Calculated properties

Formula & Space group & Case & measured & Functional & Result \\
\hline
hexagonal Sc$_2$NbB$_6$ & P6/mmm, hexagonal & - & - & SCAN+rVV10 & electronic density of states near the Fermi level (within about 0.2 eV) 0.175 states/eV per atom \\
Ba2Li6In & P-3m1 & +3% uniaxial strain along [0001] & - & DFT (r2SCAN) & lattice parameter along the a axis 6.404 Å; lattice constant c 7.533 Å; crystallographic density D$_x$ 2.676 g/cc; largest Li–ligand distance in the first coordination shell 3.979 Å \\
tetragonal Mo$_2$B & I4/mcm, tetragonal & ε_[001] = -0.5%, uniaxial & unstrained Mo2B (I4/mcm): volume 12.15 Å³/atom (diffraction) & DFT (PBEsol) & volume per atom 11.9 Å³/atom \\
6H-Ba$_4$Ta$_2$O$_9$ & P6$_3$/m, hexagonal & - & - & DFT (r2SCAN) & lowest zone-center optical phonon frequency (negative if imaginary) 37.77 cm-1; mean clamped-ion dielectric constant 3.634; long-wavelength index of refraction (isotropic average) 1.906; optical anisotropy Δn (n$_e$ − n$_o$) -0.103 \\
Al3NiPt & P3m1 & - & - & DFT (r2SCAN) & formation energy from the elements -0.85 eV/atom \\
rhombohedral PbBi$_2$S$_4$ & R$\bar{3}$m, rhombohedral & - & - & AK13 & electron effective mass m* 0.37 m₀ \\
PdRuSi2 & P4mm & - & - & DFT (PBEsol) & formation energy from the elements -0.55 eV/atom \\
orthorhombic Au$_2$Cu & Fmmm, orthorhombic & chemically ordered, I4/mmm & - & WC & electronic density of states near the Fermi level (within about 0.4 eV) 0.288 states/eV per atom \\